First-principles data

According to the RPA on formation and cohesion (on PBE's orbitals), PdH [F-43m] has an ACFDT-RPA formation energy of -0.03 eV/atom and a RPA cohesive energy of 2.97 eV/atom. Experiment gives PdH (Fm-3m) a cohesive energy of 3.29 eV per atom.

At the the RPA on formation and cohesion (on PBEsol's orbitals) level, Al1 Cu3 S4 [I-42m] shows an ACFDT-RPA formation energy of -0.58 eV/atom and a RPA cohesive energy of 3.53 eV/atom.

At the the RPA on formation and cohesion (on PBEsol's orbitals) level, Sc1 Si2 Zr1 [P21/m] (remark: from hcp Zr) shows an ACFDT-RPA formation energy of -0.87 eV/atom.

According to the RPA on formation and cohesion (on PBEsol's orbitals), Al1 In1 Rh2 [P4/mmm] (remark: from fcc In) has an ACFDT-RPA formation energy of -0.77 eV/atom.

At the the RPA on formation and cohesion (on PBEsol's orbitals) level, elpasolite K2LiScF6 [Fm-3m] shows an ACFDT-RPA formation energy of -3.51 eV/atom and a RPA cohesive energy of 4.54 eV/atom.

According to the RPA on formation and cohesion (on PBEsol's orbitals), PdBi2 [I4/mmm] has an ACFDT-RPA formation energy of -0.23 eV/atom and a RPA cohesive energy of 3.09 eV/atom.

At the the RPA on formation and cohesion (on PBEsol's orbitals) level, In1 Pd1 [P213] (remark: from fcc In) shows an ACFDT-RPA formation energy of -0.60 eV/atom. Experimentally, In1 Pd1 (Pm-3m) has a formation enthalpy of -122.8 kJ/mol, or -0.6364 eV/atom (powder, 320 K, liquid-tin solution calorimetry).

At the the RPA on formation and cohesion (on PBEsol's orbitals) level, Pt1 Sn1 Sr1 [Pnma] (remark: from white Sn) shows an ACFDT-RPA formation energy of -0.90 eV/atom.

At the the RPA on formation and cohesion (on PBEsol's orbitals) level, α-spodumene (LiAlSi2O6) shows an ACFDT-RPA formation energy of -3.03 eV/atom and a RPA cohesive energy of 5.80 eV/atom. Experiment gives it a formation enthalpy of -3046 kJ/mol (α-spodumene, 298 K).

At the the RPA on formation and cohesion (on PBE's orbitals) level, H3 Ni1 Sr1 [Pm-3m] shows an ACFDT-RPA formation energy of -0.36 eV/atom and a RPA cohesive energy of 2.87 eV/atom.

At the the RPA on formation and cohesion (on PBEsol's orbitals) level, Cu3Au-type Pt3Sn (remark: from white Sn) shows an ACFDT-RPA formation energy of -0.45 eV/atom. When it is measured, the formation enthalpy is -200.8 kJ/mol (298 K, direct calorimetry).

According to the RPA on formation and cohesion (on PBEsol's orbitals), low quartz (silica) has an ACFDT-RPA formation energy of -3.00 eV/atom and a RPA cohesive energy of 6.04 eV/atom. In experiments on SiO2 (P3221), the formation enthalpy is -910.94 kJ/mol (alpha, 298 K) and the cohesive energy is 1851 kJ/mol (quartz, 0 K).